Calculated properties

- rubidium indium antimonide (RbInSb4) in No. 5, temperature: 600, bands: hse06, carriers: electrons, doping: 19: AMSET without the carriers' screening of phonons (r2SCAN's bands fitted to HSE06's, with spin-orbit coupling) ratio of POP to total scattering rate for electrons in the pristine crystal at T = 600 K 83 %, 1/τ_POP (electrons, pure crystal, 600 K) 77.7 per ps, electrical conductivity at an electron concentration of 10¹⁹ cm⁻³ and 600 K (AMSET) 47 S/cm, Seebeck coefficient calculated with AMSET at 600 K and an electron concentration of 10¹⁹ cm⁻³ -463 uV/K
- kagome Fe3Sn2 in No. 166: r2SCAN rigidity modulus 43 GPa, Young's modulus (Y) 110 GPa
- Sr3Ru2O7 in Ccce: r2SCAN volumetric mass density 6.09 g/cc, energy above the lowest-energy combination of other phases -1 meV/atom, E_coh per atom 5.39 eV/atom, DOS at the Fermi level 0.24 per eV per atom
- Al2TeSe4 in No. 87: DD-r2SCANH with spin-orbit coupling E_g^dir − E_g (DD-r2SCANH) 0.36 eV
- Zn3WN4 in P-43m, temperature: 300: Boltzmann equation in r2SCAN direction-averaged lattice contribution to the thermal conductivity at 300 K from Boltzmann transport theory at the r2SCAN level 41.97 W/mK, r2SCAN phonon thermal conductivity κ_ph in the direction of poorest heat conduction at 300 K 42.0 W/mK, anisotropy factor κ_lat(max)/κ_lat(min) at T = 300 K from the BTE with the r2SCAN meta-GGA 1.00, average phonon linewidth-to-frequency ratio at 300 K from the Boltzmann transport equation with r2SCAN 0.53 %, coherence fraction κ_C/(κ_P + κ_C) at 300 K from r2SCAN BTE calculations 0.60 %
- Sc6Ag5 in Immm, (013) surface: r2SCAN surface formation energy 1.23 J m-2
- Pb4Sn2TaAsO13 in No. 31: r2SCAN V/N 13.7 Å³/atom
- Ga5As5H5IBr4 in No. 8: r2SCAN+rVV10 with independent particles and HSE06's gap spread in the absorption edge across light polarizations 2.02 eV, IPA optical dielectric constant 5.72, theoretical maximum solar cell efficiency for a film 500 nm thick 22.8 %, absorption coefficient at 589 nm 3.66 per μm
- LiCaN in Pca21: r2SCAN volumetric mass density 2.38 g/cc, energy above the lowest-energy combination of other phases 45 meV/atom, E_coh per atom 3.55 eV/atom
- thulium magnesium sulfide (Tm5Mg2S8) in No. 71: r2SCAN, from the optical spectrum free-carrier plasma energy 4.07 eV
- aluminum monosulfide (AlS) in No. 62: r2SCAN formation energy from the elements -0.99 eV/atom
- Ca3Mg6Si5 in P63/m: r2SCAN volumetric mass density 2.23 g/cc, energy above the lowest-energy combination of other phases 32 meV/atom, E_coh per atom 3.21 eV/atom
- Cs5RbIn2Bi2As2 in No. 12, temperature: 300: Boltzmann equation in PET-MAD, on a structure that the potential relaxed and DFT didn't κ_C/(κ_P + κ_C) at 300 K (phonon BTE, ML potential) 39.55 %, MLIP-BTE ratio of four-phonon to total scattering for heat-conducting modes at T = 300 K 26.1 %, Λ at κ_cum/κ_L = 0.5 (MLP-based phonon BTE, 300 K) 3.5 nm, κ_L along a at 300 K (MLIP, BTE) 0.17 W/mK, lattice thermal conductivity along the b axis at 300 K from the Boltzmann transport equation with a machine-learning potential 0.33 W/mK, MLIP-based BTE lattice thermal conductivity along c at 300 K 0.22 W/mK
- tin bismuth selenide (SnBi8Se) in No. 166: r2SCAN+rVV10 V/N 32.2 Å³/atom
- Ni4Ta2O9 in P-3c1: r2SCAN highest magnetic moment on any atom 1.64 μB, magnetization 0.00 T, E(lowest non-FM order) − E(FM) -13 meV per magnetic atom
- pyrope (Mg3Al2Si3O12): r2SCAN pressure coefficient of the mean refractive index -0.18 10⁻³ per GPa, largest stress-optical coefficient 1.71 per TPa, maximum acousto-optic figure of merit M_2 for longitudinal waves 0.09 10⁻¹⁵ s³/kg, maximum Brillouin figure of merit n⁷p²/(ρv) 1.3 10⁻⁹ m² s/kg
- BeCN2 in No. 9: rev-vdW-DF2 V/N 9.1 Å³/atom
- Nd(OH)3 in P63/m: r2SCAN+rVV10 formation energy from the elements -2.11 eV/atom [experiment: formation enthalpy -1403 kJ/mol (powder, 298.15 K, solution calorimetry)]
- NiAlBO4 in No. 62: r2SCAN+U rigidity modulus 123 GPa, Young's modulus (Y) 308 GPa
- PdAuTlPb intermetallic in No. 156: PBEsol magnetization M 0.00 μB/atom
- tantalum chromium germanide (TaCrGe) in No. 189, (10-10) slab: r2SCAN surface formation energy 2.21 J m-2
- V3(O2)F13 in No. 11: r2SCAN+U+rVV10 magnetization M 0.00 μB/atom
- Gd2Te2O7 in Fd-3m: r2SCAN volumetric mass density 7.26 g/cc, energy above the lowest-energy combination of other phases 238 meV/atom, E_coh per atom 5.10 eV/atom
- Cu2SCl in No. 115: r2SCAN, for the best-conducting or the mean polarisation energy of the lowest-lying plasmon mode for the most conducting or the mean polarization 1.98 eV